Computed values

[mBJ] Al2BPAs2 (P3m1), at 9 GPa: theoretical energy gap = 1.15 eV
[PBEsol] Cu3AgGe2Se2Te4 (P1, No. 1): theoretical energy gap = 0.00 eV
[PET-OMat-S (machine-learned potential)] Au2NiIn (I4/mmm, No. 139): average volume per atom = 16.9 Å3/atom
[BEEF-vdW] Mo2Ru2CoIrSi6 (Fmm2, No. 42): DOS within ~0.4 eV of EF = 0.463 states/eV per atom
[WC] ZnTe (F-43m, No. 216): average volume per atom = 28.1 Å3/atom [experimental value: volume = 28.22 Å³/atom (diffraction)]
[PET-OMat-S (machine-learned potential)] In5SnSb3Te (P1, No. 1), -3.6% uniaxial deformation along [010]: strain energy = 6.403 meV per atom, uniaxial stress (+ tensile, − compressive) = -1.589 GPa
[HSE06] In2Ga2AsSb3 (P-4m2, No. 115): theoretical energy gap = 0.26 eV
[r2SCAN+D3(BJ)-ATM] Na2HfF6 (P-62m, No. 189): low-frequency dielectric constant = 8.7
[PBEsol] Ba2In2O5 (C2/m, No. 12): average volume per atom = 16.9 Å3/atom [experimental value: Ba2In2O5 (Ima2): volume = 16.97 Å³/atom (diffraction)]
[r2SCAN+D3(BJ)-ATM+SOC] MgCd3Hg2S6 (P3m1, No. 156): directional harmonic mean hole mass ⟨1/mh*⟩⁻¹ = 0.436 mₑ
[HSEsol] CaMgSn2O6 (R3, No. 146) (remark: doubtful: it includes the strain energy of another functional's geometry): mixing enthalpy with respect to R-3 CaSnO3 and R-3 MgSnO3 = 14.94 meV per atom
[PBEsol] Mg4Sc4ZnCu (Cmmm) (remark: without LO-TO splitting): highest optical phonon frequency at Γ = 250 1/cm
[GFN1-xTB (tight binding)] Ga6As5Sb (Pmm2, No. 25) (remark: without LO-TO splitting): highest optical phonon frequency at Γ = 233 1/cm
[rSCAN] TaPdRhAl (I4/mmm, No. 139): average volume per atom = 14.7 Å3/atom
[HSE06] Zn2SnO4 (I-42d, No. 122): theoretical energy gap = 2.73 eV
[rVV10] TaV2S6 (R-3, No. 148): theoretical density = 4.664 g/cm3, mean NN distance = 2.414 Å, cell length a = 5.801 Å, length of lattice vector c = 17.41 Å, average nearest-neighbor distance at the 6-coordinate Ta site = 2.460 Å
[HSE06] YLuO3 (Pnma, No. 62), (001) plane strained biaxially by +1.5%: theoretical energy gap = 6.02 eV
[r2SCAN] PdNiSn4 (P4/mmm, No. 123), at p = 6 GPa: average volume per atom = 20.2 Å3/atom
[r2SCAN0] ordered Hg0.5Cd0.5Se (Cm, No. 8): theoretical minimum direct band gap = 1.459 eV
[r2SCAN] C11b MoGe2, -1.2% uniaxial deformation along [100]: average volume per atom = 14.9 Å3/atom [experimental value: unstrained MoGe2 (Pnma): volume = 15.65 Å³/atom (diffraction)]
[r2SCAN] CaHfIr (P4/nmm, No. 129): ρλ along the c-axis = 38.82 10⁻¹⁶ Ω m²
[LDA] HfPtAg2 (I4/mmm, No. 139), constrained to the HfPtPd2 lattice: DOS within ~0.2 eV of EF = 0.457 states/eV per atom, average electron speed at the Fermi level = 4.488 10⁵ m/s
[r2SCAN] BaTiO3 (P21/m, No. 11): average nearest-neighbor distance at the 5-coordinate Ba site = 2.659 Å
[PET-OMat-S+D3(BJ) (machine-learned potential)] In7NP3As3 (R3m, No. 160): lowest q = 0 optical phonon frequency ν_opt (minus sign if imaginary) = 25.57 1/cm
[HSE06] ScVO4 (P2/c), -2.4% uniaxial strain along [010], other dimensions held: theoretical energy gap = 3.37 eV [experimental value: unstrained ScVO4 (I41/amd): optical gap = 3.49 eV (77 K, lowest band of the luminescence excitation spectrum)]
[PBEsol] Nb3Ir (Pm-3n): ΔEf = -0.43 eV atom⁻¹
[PBEsol] BaCaAuBi (F-43m, No. 216) (remark: without LO-TO splitting): highest optical phonon frequency at Γ = 130 1/cm
[PBEsol] WRuAl2 (I4/mmm): DOS within ~0.2 eV of EF = 0.718 states/eV per atom, average electron speed at the Fermi level = 5.220 10⁵ m/s, polycrystalline shear modulus in the Voigt-Reuss-Hill approximation = 61.84 GPa, Young's modulus (Voigt–Reuss–Hill average) = 168.7 GPa, C11 = 267.2 GPa, C12 = 214.4 GPa
[PBEsol] TiWRu4Al2 (P4/mmm, No. 123): average volume per atom = 13.8 Å3/atom
[LDA] CaNbNO2 (P4mm, No. 99): directional harmonic mean hole mass ⟨1/mh*⟩⁻¹ = 0.581 mₑ, polycrystalline shear modulus in the Voigt-Reuss-Hill approximation = 50.71 GPa, Young's modulus (Voigt–Reuss–Hill average) = 132.5 GPa, C11 = 275.8 GPa, C12 = 70.75 GPa
[PET-OMat-S (machine-learned potential)] Sc2Hf2BiSb (I4mm, No. 107) (remark: without LO-TO splitting): highest optical phonon frequency at Γ = 205 1/cm
[rVV10] ordered In0.5Ga0.5S (R3m, No. 160): electron effective mass m* = 0.13 mₑ